{"formula": "dithallium telluride", "sg": "P-3m1, No. 164", "xc": "r2SCAN meta-GGA", "volume [Å³/atom]": 36.4, "experiment": "Tl2Te (C2/c): volume = 32.68 Å³/atom (293 K, diffraction)"}
{"formula": "indium gallium aluminum antimonide InGaAlSb3", "sg": "P1, No. 1", "case": "Cm order", "xc": "SevenNet-0 (machine-learned potential)", "energy relative to the I4mm order [meV/atom]": -5.697}
{"formula": "cadmium manganese silicide CdMnSi", "sg": "P4/nmm, No. 129", "xc": "OFR2", "net magnetic moment [μB/atom]": 0.00}
{"formula": "tungsten aluminum oxide WAlO4", "sg": "C2/m, No. 12", "case": "+1% biaxial strain in the (100) plane", "xc": "HSE06 hybrid DFT", "computed smallest direct gap [eV]": 2.382, "energy relative to the unstrained cell [meV/atom]": 2.535, "mean in-plane stress, positive in tension [GPa]": 4.379}
{"formula": "niobium cobalt boride NbCo2B4", "sg": "Immm, No. 71", "xc": "GGA-PBEsol", "volume [Å³/atom]": 8.3}
{"formula": "tin lead silicide Sn2Pb7Si", "sg": "Cm, No. 8", "xc": "r2SCAN+rVV10", "computed band gap [eV]": 0.00}
{"formula": "Hf2MnCo3", "sg": "R-3m", "case": "-1.5% biaxial strain in the (0001) plane", "xc": "GGA-PBEsol", "remark": "doubtful", "magnetocrystalline anisotropy (positive for an easy axis) [meV/atom]": -0.233, "magnetocrystalline anisotropy per volume (positive for an easy axis) [MJ/m³]": -2.889}
{"formula": "iron silver selenide Fe2AgSe2", "sg": "I4/mmm, No. 139", "xc": "GGA-PBEsol", "computed band gap [eV]": 0.00}
{"formula": "Ba3Tb2O5Cl2", "sg": "I4/mmm, No. 139", "xc": "HSEsol", "largest spin moment on one atom [μB]": 5.854}
{"formula": "intermetallic Hf2Pb", "sg": "I4/mcm, No. 140", "xc": "HSE06 hybrid DFT", "computed band gap [eV]": 0.00}
{"formula": "Mg2Hg2S3Te", "sg": "R3m, No. 160", "xc": "r2SCAN meta-GGA", "remark": "without LO-TO splitting", "highest zone-center phonon frequency [cm-1]": 371}
{"formula": "intermetallic TaMn2Ga", "sg": "Fm-3m, No. 225", "xc": "BEEF-vdW", "formation energy [eV/atom]": -0.20}
{"formula": "Co6SnTeSe", "sg": "I4mm, No. 107", "case": "spins ferromagnetic", "xc": "GGA-PBEsol", "remark": "doubtful", "largest spin moment on one atom [μB]": 1.053}
{"formula": "C4H2N2O4", "sg": "P2_1/c, No. 14", "case": "at 3 GPa", "xc": "r2SCAN+D3(BJ)", "lattice constant a [Å]": 4.817, "lattice constant b [Å]": 8.429, "lattice constant c [Å]": 6.163, "density [g/cm³]": 2.253, "mean distance to the nearest neighbour [Å]": 1.151, "shortest distance from C to its first shell of neighbours [Å]": 1.209, "experiment": "C4H2N2O4 (P21/c): a = 5.163 Å (single crystal, 293 K, single-crystal X-ray diffraction, on the paper's own axes)"}
{"formula": "SrOsF6", "sg": "R-3m", "xc": "HSE06 hybrid DFT", "largest spin moment on one atom [μB]": 1.238}
{"formula": "PdTe", "sg": "Fm-3m", "xc": "r2SCAN meta-GGA", "density of states within about 0.2 eV of the Fermi level [states/eV per atom]": 0.574, "mean Fermi velocity [10⁵ m/s]": 9.985}